Computed values

formula & space group & case & method & remark & highest zone-center phonon frequency [cm-1] & experimental value \\
\hline
MgTiIrGa & F-43m & - & GGA-PBEsol & without LO-TO splitting & 341 & - \\
RaNiBr6 & R-3m & - & GGA-PBEsol & without LO-TO splitting & 257 & - \\
AlSb & P42/mnm & - & optB88-vdW & without LO-TO splitting & 320 & AlSb (F-43m): highest zone-centre phonon 319 cm⁻¹ (infrared reststrahlen reflectivity) \\
ScGaAlN3 & P3m1 & - & PET-OMat-S (machine-learned potential) & without LO-TO splitting & 680 & - \\
TaO2At & Cmcm & - & r2SCAN+D3(BJ) & without LO-TO splitting & 771 & - \\
Cu2HgSiSeTe3 & Cm & uniaxially strained by -3.6% along [100] & r²SCAN & without LO-TO splitting & 376 & - \\
Cs2SnCl2I2 & I4/mmm & - & r²SCAN & without LO-TO splitting & 113 & - \\
HfZrMn4 & F-43m & -1% uniaxial strain along [110] & PET-OMat-S (machine-learned potential) & without LO-TO splitting & 312 & - \\
Cu2Al3 & P-3m1 & lattice fixed to that of Ru2Al3 & PET-OMat-S (machine-learned potential) & without LO-TO splitting & 311 & - \\
ordered Cd0.5Hg0.5Se0.5Te0.5 & Pm & uniaxially strained by -0.8% along [001] & Stillinger-Weber (force field) & without LO-TO splitting & 233 & - \\
Cu2ZnSnS2Te2 & Fmm2 & - & r²SCAN & without LO-TO splitting & 288 & - \\
C6N4 & P21/c & - & HSE06+D3(BJ) & without LO-TO splitting & 2390 & - \\
chalcopyrite MgSiN2 & - & uniaxially strained by +3% along [110] & GGA-PBEsol & without LO-TO splitting & 860 & unstrained MgSiN2 (wurtzite-derived orthorhombic, Pna21): highest zone-centre phonon 1026 cm⁻¹ (powder, Raman) \\
cubic BP & - & sheared by +4.5% between the [110] and [001] axes & GGA-PBEsol & without LO-TO splitting & 833 & unstrained BP (zinc blende, F-43m): highest zone-centre phonon 794 cm⁻¹ (300 K, Raman scattering) \\
CuPtAgAl & F-43m & - & GGA-PBEsol & without LO-TO splitting & 236 & - \\
ordered In0.25Al0.75Sb & P-43m & under an applied pressure of 2 GPa & GGA-PBEsol & without LO-TO splitting & 333 & - \\
AlBiO3 & C2/m & under biaxial strain of +1% in the (001) plane & r²SCAN & without LO-TO splitting & 655 & - \\
TiNbGaAl & Pmmm & - & vdW-DF3-opt2 & without LO-TO splitting & 325 & - \\
ordered Mg0.4Hg0.6O & I4/mmm & - & GGA-PBEsol & without LO-TO splitting & 456 & - \\
Ta2WMo & P4mm & - & GGA-PBEsol & without LO-TO splitting & 249 & - \\
RhPt2Sn & P4/mmm & uniaxial [110] strain of +2.4%, laterally clamped & GGA-PBEsol & without LO-TO splitting & 193 & - \\
TaAgAl & Imma & - & EAM (force field) & without LO-TO splitting & 417 & - \\
CO2 & P42/mnm & - & LDA & without LO-TO splitting & 2391 & CO2 (alpha-CO2 (cubic), Pa-3): highest zone-centre phonon 2344 cm⁻¹ (film, 65 K, infrared transmission spectroscopy) \\
RbKO & P42/mmc & - & r²SCAN & without LO-TO splitting & 299 & - \\
KGaPH & P3m1 & - & GGA-PBEsol & without LO-TO splitting & 1574 & - \\
PtCu4 & I4/m & - & EAM (force field) & without LO-TO splitting & 264 & - \\
Nb2MoPd & P4/mmm & - & HISS & without LO-TO splitting & 267 & - \\
AlB2As3 & I-4m2 & at 7.5 GPa & GGA-PBEsol & without LO-TO splitting & 689 & - \\
Ti3Cu2 & I4/mmm & under an applied pressure of 8 GPa & PET-OMAD-S (machine-learned potential) & without LO-TO splitting & 311 & - \\
ScBiS2 & C2/c & uniaxially strained by -2.4% along [010] & r²SCAN & without LO-TO splitting & 361 & - \\
Zr2Pt2GaSb & I-42d & uniaxial [110] strain of +2.4%, laterally clamped & r²SCAN & without LO-TO splitting & 226 & - \\
Ag2AsGaO4 & P-3m1 & on the lattice of Ag2InGaO4 & HSE & without LO-TO splitting & 661 & - \\